Computed values

DFT (LDA) run on BiNiNO (P4/nmm), at 12 gigapascals finished: density of states within about 0.2 eV of the Fermi level = 0.256 states/eV per atom
DFT-PBEsol run on In4NPSb2 (P3m1), lattice parameters set to In4NPAs2 values finished: mean distance to the nearest neighbour = 2.425 Å, mean distance from the Sb site to its 4 nearest neighbours = 2.658 Å
DFT-PBEsol run on Bi5SiS4 (I4/m) finished: volume = 25.1 Å³ per atom
DFT-PBEsol run on InCuGaF6 (P312) (remark: doubtful: a missing or small moment may come from starting with too little spin, or none) finished: density of states within about 0.2 eV of the Fermi level = 0.390 states/eV per atom
WC run on BaLaGe2 (Cmcm) (remark: doubtful: it includes the strain energy of another functional's geometry) finished: formation energy = -0.81 eV per atom
DFT-PBEsol run on Co3ZrV2 (P4/mmm) finished: formation energy = -0.18 eV per atom
DFT-PBEsol run on Al2GaCo (Cmcm), biaxially strained by -1% in the (010) plane finished: density of states within about 0.2 eV of the Fermi level = 0.363 states/eV per atom, energy relative to the unstrained cell = 1.627 meV/atom, mean in-plane stress, positive in tension = -1.961 GPa
DFT-HSE06 run on Ti3LuN4 (P63/mmc) finished: density of states within about 0.4 eV of the Fermi level = 0.291 states/eV per atom
mBJ run on Sr2SbI (R-3m) finished: mean electron effective mass = 0.48 electron masses
DFT-PBEsol run on BiBa2Br (R-3m), biaxially strained by -2% in the (0001) plane finished: energy relative to the unstrained cell = 4.013 meV/atom, mean in-plane stress, positive in tension = -0.764 GPa
LDA (VWN) run on V3Ag (Pm-3m), at 5 GPa finished: density of states within about 0.2 eV of the Fermi level = 1.643 states/eV per atom, mean Fermi velocity = 2.456 10⁵ m/s
rVV10 run on C14H4S12 (P-1), uniaxial strain ε = +2% along [010] finished: volume = 15.3 Å³ per atom [expt.: unstrained C14H4S12 (P-1): volume 15.67 Å³/atom (292 K, diffraction)]
HSEsol run on hexagonal NbB2 finished: volume = 9.0 Å³ per atom
DFT-HSE06 run on LiAgBa2Te2F2 (P-4m2) finished: calculated band gap = 2.91 eV
DFT-r2SCAN run on Pd10SeS7 (P1) finished: volume = 17.1 Å³ per atom
DFT-PBEsol run on Na2SiN2 (C2/m), lattice parameters set to Na2CN2 values (remark: doubtful) finished: hole mass (harmonic mean over directions) = 1.438 m_e
DFT-HSE06 run on CdLiSeH (R-3m), lattice parameters set to LiZnSeH values finished: mean distance to the nearest neighbour = 2.150 Å, mean distance from the Cd site to its first shell of neighbours = 1.757 Å
HISS run on Sc2C (P-3m1), at 16 GPa finished: calculated band gap = 0.00 eV
DFT-HSE06 run on Pb3SnSc8N2 (Amm2) (remark: doubtful: it includes the strain energy of another functional's geometry) finished: formation energy = -1.05 eV per atom
DFT-r2SCAN run on Sn3Ba8GeP8 (P1), biaxially strained by -1.6% in the (001) plane finished: volume = 30.9 Å³ per atom
WC run on Al2CuCo (I4/mmm), uniaxial strain ε = -1% along [110] finished: calculated band gap = 0.00 eV
PET-MAD-S 1.6+D3(BJ) (machine-learned potential) run on GaRb6BAs4 (C2) finished: formation energy = -0.53 eV per atom
DFT-r2SCAN run on HgPtF6 (R-3) finished: volume = 14.1 Å³ per atom
MACE-MPA-0 (machine-learned potential) run on PdCuIr10 (P-6m2) finished: bulk modulus = 330 GPa
DFT-r2SCAN run on Ti4Nb4Mo4CoCu3 (P-43m) finished: lattice constant a = 6.272 Å, density = 8.053 g/cm³, mean distance to the nearest neighbour = 2.702 Å
B3PW91 run on TlMnF3 (Pm-3m), +1% uniaxial strain along [001] finished: calculated band gap = 4.47 eV
DFT (LDA) run on CoPt7 (Fm-3m), -1% biaxial strain in the (001) plane (remark: doubtful) finished: density of states within about 0.2 eV of the Fermi level = 1.425 states/eV per atom, magnetocrystalline anisotropy (positive for an easy axis) = 0.012 meV/atom
rev-vdW-DF2 run on AuCs (Pm-3m), at 4 gigapascals finished: mean electron effective mass = 0.21 electron masses
PBEsol+DMFT run on Pd13Ti3 (P-6m2) finished: largest lasting moment of a d shell in the paramagnet = 0.128 μB, largest instantaneous moment of a d shell = 1.593 μB, mass enhancement of the quasiparticles = 1.121
DFT-r2SCAN run on Al4Ni5Mo (P4/mmm), biaxially strained by +0.5% in the (001) plane finished: density of states within about 0.2 eV of the Fermi level = 0.600 states/eV per atom, energy relative to the unstrained cell = 0.225 meV/atom, mean in-plane stress, positive in tension = 0.818 GPa
PET-OMat-S (machine-learned potential) run on Sn3In3Au4 (P3m1) finished: volume = 24.7 Å³ per atom
DFT (LDA) run on Ni4PdPtFe2 (P4/mmm) finished: lowest optical phonon at the zone centre (negative if imaginary) = 121.8 cm⁻¹